Computed values

| crystal | space group | case | method | remark | result | lab value |
|---|---|---|---|---|---|---|
| hexagonal MnPtAs (manganese platinum arsenide) | P-62m, no. 189 | no spin | GGA-PBE | - | total energy relative to the ferromagnetically initialized calculation 1177 meV per Mn atom | - |
| fluorite-type magnesium fluoride | - | - | LDA | without LO-TO splitting | ω_max(Γ) 416 cm^-1 | MgF2 (rutile, P42/mnm): highest zone-centre phonon = 511.2 cm⁻¹ (single crystal, 300 K, Raman spectroscopy) |